Computed values

Experimentally, undoped Zn3V2O8 (Cmce) has a band gap of 2.96 eV (powder, UV-vis absorption edge with integrating sphere). optB86b-vdW+U gives Hf on the vanadium site (Hf_V) in α-zinc orthovanadate (1 in 4) a calculated largest gap near E_F of 3.333 eV and a calculated energy gap between occupied and unoccupied states of 0.000 eV.
HSE06 predicts that Cd on the Al site (CdAl) in BeAl₂SiN₄ (space group I4̄2m) (1 in 16) has a calculated largest gap near E_F of 3.510 eV, a net spin magnetisation per cell of 1 μB and a maximum spin magnetic moment on a single atom of 0.131 μB.
M11 gives Sr on the Ba site (SrBa) in Ba₂LaRuO₆ (space group P1̄) (1 in 6) (remark: not the ground state) a calculated largest gap near E_F of 8.094 eV, a calculated energy gap between occupied and unoccupied states of 8.094 eV, a net spin magnetisation per cell of 9 μB and a maximum spin magnetic moment on a single atom of 2.510 μB.
HSE06 predicts that Sb on the Te site (SbTe) in Rb₂Cu₂TiTe₄ (space group C222) (1 in 16) has a calculated largest gap near E_F of 0.684 eV, a calculated energy gap between occupied and unoccupied states of 0.610 eV, a net spin magnetisation per cell of 1 μB and a maximum spin magnetic moment on a single atom of 0.248 μB.
SCAN0 predicts that InGa5Al2Sb8 (space group P1) has a calculated largest gap near E_F of 1.228 eV and a calculated energy gap between occupied and unoccupied states of 1.228 eV.
HSE06 predicts that CsTiO₆I (space group P312) has a calculated largest gap near E_F of 3.706 eV and a calculated energy gap between occupied and unoccupied states of 3.706 eV.
As measured, undoped SrSnO3 (Pnma) has a band gap of 3.88 eV (powder, optical absorption edge). TPSSh predicts that Ca on the Sr site (CaSr) in strontium stannate (space group Imma) (1 in 6) has a calculated largest gap near E_F of 3.017 eV and a calculated energy gap between occupied and unoccupied states of 3.017 eV.
DD-r2SCANH predicts that As substituting for O (2-fold site) in wolframite-type InVO4 (space group P2/c) (1 in 16) has a calculated largest gap near E_F of 2.291 eV, a calculated energy gap between occupied and unoccupied states of 2.291 eV, a net spin magnetisation per cell of 1 μB and a maximum spin magnetic moment on a single atom of 0.853 μB.
HSE06 gives Ge substituting for Al in AlSnO3 (space group P-31m) (1 in 6) a calculated largest gap near E_F of 2.665 eV and a calculated energy gap between occupied and unoccupied states of 0.000 eV.
In experiments on undoped SrGa2O4 (phase not stated), the optical gap is 4.7 eV (optical absorption). HSE06 predicts that a neutral Sr self-interstitial (Srᵢ) in strontium gallate (space group I4̄2d) (28-atom cell) has a calculated largest gap near E_F of 2.663 eV and a calculated energy gap between occupied and unoccupied states of 2.663 eV.
HSE06 gives Ga₃N₂P (space group R3) a calculated largest gap near E_F of 1.148 eV and a calculated energy gap between occupied and unoccupied states of 1.148 eV.
DD-RSH-CAM predicts that Se on the I site (SeI) (site 1 of 2) in RbKSr₂I₆ (space group R3) (1 in 18) (remark: doubtful) has a calculated largest gap near E_F of 3.516 eV.